Simulation summary

According to r2SCAN meta-GGA, LaUO₄ (R3̄m) has a cell volume per atom of 14.0 A^3/atom.

At the r2SCAN meta-GGA level, LaYCu₄ (P6/mmm) shows a cell volume per atom of 19.4 A^3/atom.

At the r2SCAN meta-GGA level, Li₂Ac₃Rh₇ (Cm) shows a cell volume per atom of 18.8 A^3/atom.

In experiments on KNaLaNbO5 (P4/nmm), the volume is 15.55 Å³/atom (diffraction). At the r2SCAN meta-GGA level, KNaLaNbO₅ (P4/nmm) shows a cell volume per atom of 15.4 A^3/atom.

According to r2SCAN meta-GGA, W₄TcP₅ (C2) has a cell volume per atom of 14.3 A^3/atom.

At the r2SCAN meta-GGA level, Ca₃Au₂Si₂ (Imm2) shows a cell volume per atom of 24.0 A^3/atom.

At the r2SCAN meta-GGA level, CaPd3H (Pm-3m) shows a cell volume per atom of 14.1 A^3/atom.

At the HSE06 hybrid DFT level, Y₂Te₃ (C2/m) shows a cell volume per atom of 35.0 A^3/atom.

When HfSiO4 (I41/amd) is measured, the volume is 10.73 Å³/atom (diffraction). At the DFT-LDA level, scheelite-type HfSiO4 (I41/a) shows a cell volume per atom of 9.4 A^3/atom.

At the DFT (PBE) level, Ba2AuGe (Pmma) shows a cell volume per atom of 34.1 A^3/atom.

Measurements on BaIF (P4/nmm) find a volume of 28.74 Å³/atom (diffraction). At the r2SCAN+rVV10 level, matlockite-type BaIF (P4/nmm) shows a cell volume per atom of 28.5 A^3/atom.

At the HSE06+D3 level, NaN₃ (P4/mbm) shows a cell volume per atom of 12.7 A^3/atom.

In experiments on BaCuBi (P63/mmc), the volume is 30.43 Å³/atom (diffraction). According to r2SCAN+rVV10, BaCuBi (P6₃/mmc) has a cell volume per atom of 30.2 A^3/atom.

Experimentally, KBi2CuS4 (Cmc21) has a volume of 24.71 Å³/atom (diffraction). According to r2SCAN meta-GGA, KBi₂CuS₄ (P2₁/m) has a cell volume per atom of 25.4 A^3/atom.

According to r2SCAN meta-GGA, CuRh₃Te₆ (R3̄) has a cell volume per atom of 23.1 A^3/atom.

At the r2SCAN+rVV10 level, TlPb₂BiO₄ (Cmm2) shows a cell volume per atom of 19.9 A^3/atom.

At the r2SCAN meta-GGA level, Ac₂PtAs (R3̄m) shows a cell volume per atom of 31.6 A^3/atom.

According to r2SCAN meta-GGA, Na₃LaH₂O₂ (R3̄m) has a cell volume per atom of 15.6 A^3/atom.

Experimentally, MoGe2 (Pnma) has a volume of 15.65 Å³/atom (diffraction). At the r2SCAN meta-GGA level, MoGe2 (Pnma) shows a cell volume per atom of 15.7 A^3/atom.

In experiments on DyRu3B2 (P6/mmm), the volume is 13.08 Å³/atom (diffraction). At the r2SCAN meta-GGA level, DyRu₃B₂ (P6/mmm) shows a cell volume per atom of 13.0 A^3/atom.

According to r2SCAN+rVV10, BaUO₄ (P1̄) has a cell volume per atom of 18.6 A^3/atom.

When KZnP (P63/mmc) is measured, the volume is 24.48 Å³/atom (diffraction). At the r2SCAN meta-GGA level, KZnP (P63/mmc) shows a cell volume per atom of 24.1 A^3/atom.

According to r2SCAN meta-GGA, TbThAl6 (P-6m2) has a cell volume per atom of 20.5 A^3/atom.

According to r2SCAN+rVV10, ZrIn3 (I4/mmm) has a cell volume per atom of 22.1 A^3/atom.